Simulation summary

- MgCd2PClI2 [#6]: HSE06 computed lowest direct band-gap energy E_dir 2.369 eV
- Cd2Hg2ZnS5 [#119], ε_biax = -1.5% in the (001) plane, all other strains zero: PBEsol E_strain 4.630 meV/atom, average in-plane normal stress (+ tensile, − compressive) -2.151 GPa
- GaAlAsSb [#156]: mBEEF conduction-band effective mass 0.15 m₀
- body-centered cubic niobium metal, -2% equibiaxial strain in (001): r2SCAN volume 17.7 Å³ per atom [measured: unstrained Nb (Im-3m): volume 18.56 Å³/atom (diffraction)]
- RhMn [#166]: PBEsol (remark: not the ground state; doubtful) volume 12.0 Å³ per atom [measured: RhMn (Pm-3m): volume 14.10 Å³/atom (diffraction)]
- B2PSb [#160]: CAM-B3LYP computed bandgap energy 4.10 eV
- lithium triniobate [#8], at 8 GPa: r2SCAN lowest zone-centre optic mode frequency (negative when imaginary) 77.26 cm-1, average ε∞ 4.550, zero-frequency electronic refractive index (directional average) 2.133
- CaSn2 [#164], uniaxially strained by +4.5% along [11-20]: LAK volume 32.4 Å³ per atom
- HfV2Al2In2 [#44]: HSE06 bulk modulus B0 128 GPa
- ruthenium metal [#229]: r2SCAN-L density of states within about 0.2 eV of the Fermi energy 2.062 states/eV per atom, average band velocity magnitude at EF 3.510 10⁵ m/s, total energy relative to the hexagonal close-packed (A3) phase 612.2 meV/atom
- molybdenum phosphide [#187], +1% equibiaxial strain in (11-20): PBEsol electron-phonon resistivity at 300 K 10.7 μΩ-cm
- TiNiRu5 [P4/mmm]: PET-OMat-S (machine-learned potential) modulus of rigidity (Hill average) 50.53 GPa, Hill-averaged Young's modulus 140.8 GPa, C11 273.4 GPa, C12 217.8 GPa, C13 198.1 GPa, C33 230.4 GPa
- La6SnSiC2 [#225]: LAK density of states within about 0.4 eV of the Fermi energy 0.500 states/eV per atom
- ZnTl2Se4 [#82]: r2SCAN+D3(BJ) harmonic average of the effective mass of holes over crystal directions 0.181 m₀
- MgPtAs [#216]: AM05 volume 18.4 Å³ per atom
- yttrium oxyselenide [#164], uniaxially strained by -1% along [11-20]: HSE06 computed bandgap energy 3.16 eV
- MgMoN2 [P63/mmc], +1.5% biaxial strain in the (10-10) plane: rev-vdW-DF2 E_strain 7.319 meV/atom, average in-plane normal stress (+ tensile, − compressive) 8.059 GPa
- SrPt2ZnAl [I-4m2]: r2SCAN volume 19.7 Å³ per atom
- V6CN2 [#149]: PET-OMAD-S (machine-learned potential) modulus of rigidity (Hill average) 130.7 GPa, Hill-averaged Young's modulus 335.2 GPa, C11 417.1 GPa, C12 164.3 GPa, C13 185.0 GPa, C33 404.1 GPa
- KTlS3 [#36], +1.12% shear deformation between [001] and [010]: r2SCAN+D4+SOC E_strain 0.094 meV/atom, shear stress τ 0.102 GPa
- Ca2OPo [#129]: r2SCAN ρ 5.305 g cm⁻³, avg. NN distance rNN 2.519 Å, lattice constant a 4.562 Å, lattice constant c 9.177 Å, Ca-site bond distance averaged over the first neighbor shell 2.352 Å
- LiYPdSn [#216]: BEEF-vdW (remark: without LO-TO splitting) highest phonon wavenumber at q = 0 (without LO–TO splitting) 232 cm-1
- Ag6TeSe6 [#166]: r2SCAN volume 24.2 Å³ per atom
- ordered Sn0.5Ge2.5N4 [#216], -1.6% equibiaxial strain in (001): HISS computed lowest direct band-gap energy E_dir 3.977 eV